Computed values

With DFT (PBEsol), we obtain for CoNi4Cu5 (P-6m2) (+1.5% biaxial strain in the (0001) plane) a volume of 11.0 Å³/atom.
With SevenNet-0+D3(BJ) (machine-learned potential), we obtain for the potassium lanthanum hafnium oxide KLaHf$_{2}$O$_{6}$ (Amm2, #38) (at 4 GPa) a volume of 13.5 Å³/atom.
With revTPSS, we obtain for Ti2ZrVSi4 (Pmmm) a volume of 14.6 Å³/atom.
With PBE+D3(BJ), we obtain for ordered WSe$_{0.25}$S$_{1.75}$ (R3m, #160) (-1% biaxial strain in the (0001) plane) a strain energy of 3.273 meV per atom and a mean in-plane normal stress in the tension-positive convention of -3.007 GPa.
Calculations on Ru$_{6}$La$_{2}$SiGe$_{3}$ (P$\bar{6}$m2, #187) (-3.6% biaxial strain in the (0001) plane) with DFT (r2SCAN) yield a near-Fermi-level density of states (DOS, window half-width ≈ 0.4 eV) of 0.864 states/eV per atom.
Calculations on antiperovskite Co3SnC (Pm-3m) with DFT (PBE) yield a near-Fermi-level density of states (DOS, window half-width ≈ 0.2 eV) of 0.760 states/eV per atom, a spin polarisation in the vicinity of the Fermi level of -24.15 % and a maximum local spin moment of 0.620 μ_B.
Calculations on L11 NiCu (R-3m) with DFT (PBEsol) yield a volume of 10.8 Å³/atom.
With PET-MAD-S 1.6+D3(BJ) (machine-learned potential), we obtain for the hafnium platinum sulfide HfPtS$_{4}$ (P2/m, #10) (-1.5% biaxial strain in the (100) plane) a volume of 20.2 Å³/atom.
Calculations on MgCdZn2O4 (Pm) with r2SCAN+D3(BJ) yield a hole eff. mass (directional harmonic avg.) of 0.724 m0.
With DFT (r2SCAN), we obtain for B2 CoFe (Pm-3m) a near-Fermi-level density of states (DOS, window half-width ≈ 0.2 eV) of 0.339 states/eV per atom, a spin polarisation in the vicinity of the Fermi level of -17.13 %, a Voigt–Reuss–Hill shear modulus of 116.8 GPa, a Young's modulus (Voigt–Reuss–Hill average) of 292.6 GPa, a C$_{11}$ of 307.1 GPa and a C$_{12}$ of 142.0 GPa.
With DFT (PBE), we obtain for zinc-blende GaSb (F-43m) (-0.75% uniaxial strain along [110]) a strain energy of 0.375 meV per atom and a σ$_{uniaxial}$ (tensile > 0) of -0.518 GPa.
Calculations on ScTaO4 (P-4m2) with MACE-MPA-0 (machine-learned potential) yield a volume of 10.8 Å³/atom.
With PBE+U, we obtain for the lithium iron tin oxide LiFeSnO$_{4}$ (Imma, #74) a volume of 11.9 Å³/atom.
With DFT (PBE), we obtain for the potassium hafnium tungsten fluoride K$_{2}$HfWF$_{12}$ (Cmmm, #65) a volume of 19.2 Å³/atom.
With DFT (r2SCAN), we obtain for the manganese molybdenum phosphide MnMo$_{3}$P$_{4}$ (P$\bar{6}$m2, #187) (at 5 GPa) a near-Fermi-level density of states (DOS, window half-width ≈ 0.2 eV) of 0.444 states/eV per atom, a spin polarisation in the vicinity of the Fermi level of 2.17 % and a maximum local spin moment of 1.295 μ_B.
Calculations on W2S3Se (P3m1) (+0.5% biaxial strain in the (0001) plane) with rSCAN yield a calculated E$_{g}$ (direct) of 1.460 eV.
With DFT (PBE), we obtain for the lead hafnium fluoride Pb$_{3}$HfF$_{10}$ (Pmmm, #47) a ρ$_{calc}$ of 8.101 g cm⁻³, an average nearest-neighbor distance of 2.349 Å, a lattice parameter a of 3.822 Å, a b-axis length of 6.923 Å, a unit cell dimension c of 7.670 Å and a ⟨d$_{NN}$⟩ (Hf site, 4-fold coordination) of 2.063 Å.
Calculations on NiPtGeSi (Pm) with DFT (PBE) yield a ΔH$_{f}$ of -0.48 eV atom⁻¹.
Calculations on AsNbO4 (Pmn21) (+1.2% uniaxial strain along [001]) with PBE+D3(BJ) yield a strain energy of 0.082 meV per atom and a σ$_{uniaxial}$ (tensile > 0) of 0.519 GPa.
With DFT-LDA, we obtain for Al$_{3}$P$_{2}$Sb (P3m1, #156) a Voigt–Reuss–Hill shear modulus of 39.25 GPa, a Young's modulus (Voigt–Reuss–Hill average) of 100.1 GPa, a C$_{11}$ of 133.5 GPa, a C$_{12}$ of 46.87 GPa, a C$_{13}$ of 40.19 GPa and a C$_{33}$ of 147.9 GPa.
In the lab, Cu2PbO2 (C2/c) shows a band gap of 1.7 eV (powder, optical measurement). Calculations on Cu2PbO2 (C2/c) with DFT (r2SCAN) yield a calculated E$_{g}$ (direct) of 1.010 eV.
With DFT (r2SCAN), we obtain for Hf2N2O (C2/m) a volume of 11.7 Å³/atom.
With DFT (PBEsol), we obtain for Pb2ZrTiO6 (I4mm) (remark: without LO-TO splitting) a highest-frequency Γ mode without LO–TO splitting of 801 1/cm.
Calculations on MnCoNiPb intermetallic (F$\bar{4}$3m, #216) with DFT (r2SCAN) (remark: doubtful: it includes the strain energy of another functional's geometry) yield a ΔH$_{f}$ of 0.06 eV atom⁻¹.